{"compound": "ordered Hg₀.₃₇₅Zn₀.₆₂₅S", "space_group": "P3m1, No. 156", "method": "PBE", "mean atomic volume [A^3/atom]": 23}
{"compound": "Ru₆CN₂", "space_group": "P312, No. 149", "method": "PBEsol", "mean atomic volume [A^3/atom]": 11}
{"compound": "CoFe", "space_group": "Pm-3m", "method": "PBEsol", "mean atomic volume [A^3/atom]": 11, "measured": "volume 11.66 Å³/atom (diffraction)"}
{"compound": "potassium metaantimonate (KSbO₃)", "space_group": "Pnma, No. 62", "system": "biaxial ε_∥ = +1.2%, (100) plane", "method": "PET-OMAD-S (machine-learned potential)", "remark": "doubtful", "mean atomic volume [A^3/atom]": 13, "measured": "unstrained KSbO3 (R-3): volume 15.11 Å³/atom (diffraction)"}